Computed values

elemental chlorine (Cl) [Cmce, #64] by rev-vdW-DF2 => volume 25.9 Å³ per atom [measured: volume = 29.05 Å³/atom (diffraction)]
indium sesquioxide (In₂O₃) [Cmc2₁, #36] by MACE-MPA-0 (machine-learned potential) => volume 20.4 Å³ per atom [measured: In2O3 (R-3c): volume = 12.61 Å³/atom (diffraction)]